Simulation summary

At the DFT-PBEsol level, barium thioaluminate [I422, #97] shows a ΔH$_{f}$ of -1.51 eV per atom.

At the DFT-HSE06 level, LuAu$_{2}$ [P6/mmm, #191] (uniaxial [0001] strain of +2.4%) shows a calculated energy gap of 0.00 eV.

At the DFT-r2SCAN level, KPtH$_{3}$ [P6$_{3}$/mmc, #194] shows an atomic volume of 14.8 Å³/atom.

At the DFT-PBEsol level, Ta2VSiC4 [P3m1] shows an electronic density of states near the Fermi level (within about 0.2 eV) of 0.375 states/eV per atom, a G$_{Hill}$ of 79.13 GPa, a Young's modulus E in the Hill approximation of 211.6 GPa, a C11 of 349.4 GPa, a C12 of 138.0 GPa and a C13 of 157.6 GPa.

At the DFT-HSE06 level, KTaN$_{2}$ [Fd$\bar{3}$m, #227] shows a ΔH$_{f}$ of -0.90 eV per atom.

At the SCAN+rVV10 level, Hg$_{2}$Zn$_{6}$S$_{7}$Se [P3m1, #156] shows a harmonic mean of the directional hole effective masses of 0.518 mₑ.

According to SevenNet-l3i5 (machine-learned potential), PdAuP2 [P-3m1] (at 2 GPa) has a C11 of 188.5 GPa, a C12 of 153.4 GPa, a C13 of 144.7 GPa, a C33 of 239.4 GPa and a C44 of -36.53 GPa.

At the DFT-r2SCAN level, CoPtRh$_{3}$Al$_{3}$ [P4mm, #99] shows a bulk modulus of 217 GPa.

According to DFT-r2SCAN, TiZnAu [I4mm, #107] has a ΔH$_{f}$ of -0.34 eV per atom.

At the DFT-r2SCAN level, UPSe [P4/nmm, #129] (uniaxial [001] strain of +1.6%) shows an atomic volume of 21.8 Å³/atom. When unstrained UPSe (P4/nmm) is measured, the volume is 21.30 Å³/atom (diffraction).

At the DFT-PBEsol level, Mg6Ag2Ga [P-3m1] shows a ΔH$_{f}$ of -0.13 eV per atom.

According to PET-OMAD-S (machine-learned potential), PdO$_{2}$F [C222$_{1}$, #20] has an atomic volume of 11.3 Å³/atom.

According to PBEsol+DMFT, manganese distannide [I4/mcm, #140] ((110) biaxial strain, ε = -1.2%) has a max. long-lived d moment (PM state) of 2.927 μB and a largest equal-time local magnetic moment of any d shell of 3.236 μB.

At the WC level, TiRhCoTl [F$\bar{4}$3m, #216] (remark: doubtful: it includes the strain energy of another functional's geometry) shows a ΔH$_{f}$ of -0.20 eV per atom.

At the DFT-r2SCAN level, Cs2PdF3Cl [Amm2] shows a ΔH$_{f}$ of -2.21 eV per atom.

According to EAM (force field), Co$_{5}$AgCu [I4mm, #107] has a C44 of 84.08 GPa, a ν$_{VRH}$ of 0.346, a longitudinal sound speed in the polycrystalline material of 4.845 km/s, a transverse acoustic velocity v$_{T}$ in polycrystalline form of 2.349 km/s and a Debye temperature from elastic constants of 341.3 K.

At the DFT-HSE06 level, Be$_{2}$Zn$_{3}$Se$_{2}$Te$_{3}$ [R3m, #160] shows a calculated energy gap of 2.10 eV.

At the LAK level, rock-salt indium(III) arsenide shows an electronic density of states near the Fermi level (within about 0.2 eV) of 0.568 states/eV per atom and an average Fermi velocity of 7.316 10⁵ m/s.

At the DFT-r2SCAN level, Cu2HgGeS4 [Pmn21] (at 12 GPa) shows an atomic volume of 17.7 Å³/atom. Measurements on Cu2HgGeS4 (I-42m) at ambient pressure find a volume of 19.84 Å³/atom (diffraction).

According to WC, SrCaPd8Sn4 [I422] has an electronic density of states near the Fermi level (within about 0.4 eV) of 0.422 states/eV per atom.

At the DFT-PBEsol level, UNi2Si2 [P4/nmm] (remark: not the ground state) shows a ΔH$_{f}$ of -0.61 eV per atom.

According to DFT-PBEsol, SiN$_{2}$ [Pa$\bar{3}$, #205] ((001) biaxial strain, ε = +2.4%) has an atomic volume of 7.6 Å³/atom.

At the DFT-r2SCAN level, AlGa$_{3}$S$_{4}$Br$_{4}$ [Cm, #8] shows a m$_{e}$* of 0.41 mₑ.

According to PET-MAD-S 1.6 (machine-learned potential), rutile tantalum dioxide [P4$_{2}$/mnm, #136] has an atomic volume of 11.7 Å³/atom. Experiment gives TaO2 (I41/a) a volume of 11.31 Å³/atom (diffraction).